CoBr2 [P-3m1] was studied in BLYP (remark: it relaxed far from the starting structure; in its own antiferromagnetic order), where its magnetization M equals 0.00 Bohr magnetons per atom. Bi<sub>2</sub>O<sub>2</sub>Se [I4/mmm, no. 139] (r²SCAN-relaxed geometry) was studied in r2SCAN0, where its theoretical energy gap equals 1.99 eV. scheelite LiGdF<sub>4</sub> was studied in PBE+D3, where its unit-cell parameter a equals 5.228 Å and its cell parameter along the c axis equals 10.999 Å. Within HSE06, siderite (FeCO<sub>3</sub>) [R-3c, no. 167] is found to have an elastic modulus C<sub>33</sub> of 140 GPa, an elastic modulus C<sub>44</sub> of 35.8 GPa and an elastic modulus C<sub>66</sub> of 49.5 GPa. Measurements on it find a C33 of 125 GPa (by Brillouin spectroscopy), a C44 of 41 GPa (by Brillouin spectroscopy) and a C66 of 59 GPa (give or take 3, by Brillouin spectroscopy). Within revPBE, 3R-CuCrO<sub>2</sub> is found to have a highest zone-centre mode frequency (LO/TO splitting included) of 678 cm⁻¹. BaV<sub>2</sub>O<sub>6</sub>·H<sub>2</sub>O [P2<sub>1</sub>2<sub>1</sub>2<sub>1</sub>, no. 19] was studied in r2SCAN+D4, where its V/N equals 13.3 Å^3/atom. Y<sub>3</sub>Ga<sub>5</sub>O<sub>12</sub> garnet was studied in HSEsol, where its static ε<sub>r</sub> equals 12.0. Measurements on Y3Ga5O12 (Ia-3d) find a static permittivity of 11.56 (ceramic, microwave frequency). Within rVV10, Tl<sub>2</sub>SnS<sub>3</sub> [C2/m, no. 12] is found to have a unit-cell parameter a of 23.039 Å, a b of 3.935 Å, a cell parameter along the c axis of 7.468 Å and an angle between the a and c axes of 93.85 deg. Within BLYP, chalcopyrite CuGaS2 [I-42d] is found to have a unit-cell parameter a of 5.484 Å and a cell parameter along the c axis of 10.842 Å. Measurements on it find a = 5.36 Å (298 K). NaCl-type YbAs was studied in AM05, where its magnetization M equals 0.00 Bohr magnetons per atom. beta-GaS [P6<sub>3</sub>/mmc, no. 194] was studied in HSE06+D3 (remark: of the electrons alone, at long wavelengths), where its refraction index equals 2.43 and its optical anisotropy Δn equals 0.276. Measurements on it find a refractive index of 2.715 (at 633 nm). SmAlO<sub>3</sub> perovskite was studied in HSEsol, where its elastic modulus C<sub>33</sub> equals 419 GPa, its elastic modulus C<sub>44</sub> equals 155 GPa and its elastic modulus C<sub>66</sub> equals 157 GPa.